Experimentally, TeO2 (Pbca) at ambient pressure has an optical gap of 3.7 eV (optical absorption). We ran DD-r2SCANH on β-tellurium(IV) oxide (at 4 GPa) (remark: doubtful: the step to a band edge, which was taken from another method's bands, may not hold here) and found that its calculated energy band gap is 3.68 eV.